Compound & Symmetry & System & Functional & Remark & Result & experiment \\
\hline
Mg2V2O7 & C2/m & (110) surface, 5.0 Å film & MS1 & - & VBM depth below vacuum 7.66 eV & - \\
Au3Ag7Zn & P3 & Li substituting for Au, 1 in 9 & r2SCAN+D3(BJ)-ATM & doubtful: it includes the strain energy of another functional's geometry & energy of substitution -0.53 eV & - \\
rubidium hyperoxide & C2/c, No. 15 & - & PBEsol & - & DOS within ~0.2 eV of EF 1.623 states/eV per atom & - \\
In2GaSb3 & P21 & neutral O interstitial, 24-atom cell & r²SCAN & - & greatest distance moved by any host atom 0.528 Å & - \\
Mn1 Se8 Ti4 & I-4m2, No. 119 & neutral vacancy on the selenium sublattice (3-fold site), cell size N_atoms = 26 & HSE06 & - & DOS within ~0.4 eV of EF 0.047 states/eV per atom; spin polarization P close to the Fermi level 72.13 %; total spin moment per cell 16 μB; largest single-site spin moment (m_max) 4.364 μB & - \\
Ag5 Zr1 & P4/mmm, No. 123 & - & HSE06 & doubtful: it includes the strain energy of another functional's geometry & formation enthalpy 0.03 eV atom⁻¹ & - \\
Au1 Ba1 Sn1 & Imm2, No. 44 & (100) surface, thickness t = 4.9 Å & r2SCAN+SOC & - & electron affinity χ 2.66 eV & - \\
BaMgBiH & P3m1 & (11-20) surface, 7.2 Å film & HISS & - & electron affinity χ 2.56 eV & - \\
Ca2 Cu1 Rh3 Sb4 & P-4m2, No. 115 & neutral vacancy on the antimony sublattice (site 1 of 3), cell size N_atoms = 30 & HSE06 & - & DOS within ~0.4 eV of EF 0.467 states/eV per atom & - \\
ordered Ni2BiSbAs1.5P0.5 & P1, No. 1 & - & MS-PBEl & - & calculated band-gap energy 0.00 eV & - \\
zinc-blende ZnTe & - & silicon incorporated on the tellurium sublattice, 1/16 substitution & PBEsol & doubtful: the moment doesn't fit the electron count, so bands are partly filled on this k-mesh & calculated maximum bandgap in the neighbourhood of the Fermi energy 1.117 eV; calculated highest occupied to lowest unoccupied eigenvalue gap 0.000 eV & undoped ZnTe (F-43m): band gap 2.39 eV (2 K) \\
D022 VPt3 & - & arsenic incorporated on the platinum sublattice (site 2 of 2), 1/24 substitution & PBEsol+DMFT & - & largest long-lived d-shell local moment in the paramagnetic state 0.788 μB; maximum instantaneous local moment of a d shell 2.029 μB & - \\
Ag2 Ba1 S2 Se2 Sn1 & C2, No. 5 & (100) surface, thickness t = 12.3 Å & r²SCAN & - & calculated band-gap energy 1.10 eV & - \\
Rh4ZnGe2 & P4/mmm & neutral Rh vacancy, 28-atom cell, from the pure elements & PET-OMat-S (machine-learned potential) & - & formation enthalpy 1.31 eV & - \\
Ti4CO5 & P-1 & Hf substituting for Ti (next to 1 C and 5 O), 1 in 12 & HSE06 & doubtful: it includes the strain energy of another functional's geometry & energy of substitution -0.18 eV & - \\
Au3 Ga1 Mg4 & P4/mmm, No. 123 & (110) surface, thickness t = 9.3 Å & HSE06 & - & work function 3.94 eV & - \\
Al2 C1 O1 Sc6 & Fm-3m, No. 225 & - & r2SCAN+D3(BJ)+SOC & - & DOS within ~0.4 eV of EF 0.446 states/eV per atom & - \\
In2 La1 Rh1 & Cmcm, No. 63 & (001) surface, thickness t = 11.9 Å & r²SCAN & - & work function 3.99 eV & - \\
In5 S3 Sb3 & Pmm2, No. 25 & - & r²SCAN & - & formation enthalpy -0.40 eV atom⁻¹ & - \\
FeMoO4Cl & P4/nmm & sheet, 2 layers & HSE06 & not the ground state & electron affinity χ 6.31 eV & - \\
Cu1 Pd1 Sc2 & P4/mmm, No. 123 & neutral scandium-on-copper antisite defect, cell size N_atoms = 32 & PBEsol & - & DOS within ~0.4 eV of EF 0.865 states/eV per atom & - \\
diyttrium triselenide & C2/c, No. 15 & (010) surface, thickness t = 6.0 Å & GW (G0W0 from PBE) & - & calculated minimum vertical band gap 3.852 eV & - \\
B2 PdIn & - & gallium incorporated on the palladium sublattice, 1/16 substitution & r²SCAN & doubtful & energy of substitution 1.93 eV & - \\
ordered Ca5N2Se0.5S1.5 & P1, No. 1 & - & SevenNet-0 (machine-learned potential) & - & bulk modulus K 58 GPa & - \\
Ag1 Mg4 Pt2 & R-3m, No. 166 & neutral vacancy on the silver sublattice, supercell size: 28 atoms, reference: pure elements & TM & doubtful: it includes the strain energy of another functional's geometry & formation enthalpy 1.01 eV & - \\
pentavanadium octasulfide & C2/m, No. 12 & fluorine incorporated on the sulfur sublattice (site 2 of 3), 1/16 substitution & PBEsol & doubtful: the moment doesn't fit the electron count, so bands are partly filled on this k-mesh & DOS within ~0.4 eV of EF 0.625 states/eV per atom; spin polarization P close to the Fermi level 20.06 %; total spin moment per cell 4.435 μB; largest single-site spin moment (m_max) 1.443 μB & - \\
Au4 Ba2 Sb1 Sn3 & C222, No. 21 & calcium incorporated on the barium sublattice, 1/6 substitution & PBEsol & - & energy of substitution 0.73 eV & - \\
Co5 Rh3 & I-4m2, No. 119 & - & PET-OMat-S (machine-learned potential) & - & volume per atom 12.2 Å^3/atom & - \\
Au1 Hf4 N2 Zn1 & P-6m2, No. 187 & (11-20) surface, thickness t = 6.4 Å & PBEsol & - & work function 3.39 eV & - \\
TaNbRu3Co3 & P-4m2 & Ir substituting for Ru (next to 4 Co, 4 Nb and 4 Ru), 8.33% Ir & LDA & - & DOS within ~0.4 eV of EF 1.120 states/eV per atom & - \\
Ni2 Rh1 Te6 & P-31m, No. 162 & (10-10) surface, thickness t = 5.8 Å & PET-OMat-S (machine-learned potential) & - & E_surf 0.53 J/m2 & - \\
Pb3SnS4 & R-3m & (10-10) surface, 3.6 Å film & PBEsol & - & VBM depth below vacuum 4.47 eV & - \\